{"formula": "Ag3GeF7", "sg": "R3m", "case": "-1.5% uniaxial strain along [11-20]", "xc": "DFT-PBEsol", "mean electron mass [electron masses]": 0.44}
{"formula": "FeAu2Ga", "sg": "Fm-3m", "xc": "DFT (LDA)", "remark": "not the ground state", "density of states within about 0.2 eV of the Fermi level [states/eV per atom]": 1.213, "mean Fermi velocity [10⁵ m/s]": 2.595, "spin polarisation near the Fermi level [%]": -75.41, "largest spin moment on one atom [μB]": 2.684, "magnetocrystalline anisotropy (positive for an easy axis) [meV/atom]": 0.000, "magnetocrystalline anisotropy per volume (positive for an easy axis) [MJ/m³]": 0.000}
{"formula": "ordered MgHf0.5Zr0.5RhGa", "sg": "Fmm2", "xc": "DFT-r2SCAN", "remark": "doubtful", "energy relative to the P-4m2 order with 100% unlike pairs [meV/atom]": 29.95}
{"formula": "CH3GeNO", "sg": "Pnma", "xc": "HSE06+D3", "lattice constant a [Å]": 7.959, "lattice constant b [Å]": 6.775, "lattice constant c [Å]": 6.937, "density [g/cm³]": 2.090, "mean distance to the nearest neighbour [Å]": 1.373, "shortest distance from Ge to its first shell of neighbours [Å]": 1.513, "measured": "a = 8.01, b = 6.67, c = 6.97 Å (single crystal, 178 K, single-crystal X-ray diffraction, on the paper's own axes)"}
{"formula": "Ba2NiN2", "sg": "I4/mmm", "xc": "DFT-r2SCAN", "volume [Å³ per atom]": 21}
{"formula": "Ir2Ga5", "sg": "C2/c", "case": "-1% uniaxial strain along [010]", "xc": "r²SCAN+SOC", "calculated band gap [eV]": 0.0}
{"formula": "Al6NP4As", "sg": "P3m1", "xc": "HSEsol", "calculated smallest direct gap [eV]": 0.977}
{"formula": "Nb2WVO8", "sg": "Cmmm", "xc": "DFT-PBEsol", "remark": "not the ground state; doubtful", "bulk modulus [GPa]": 245}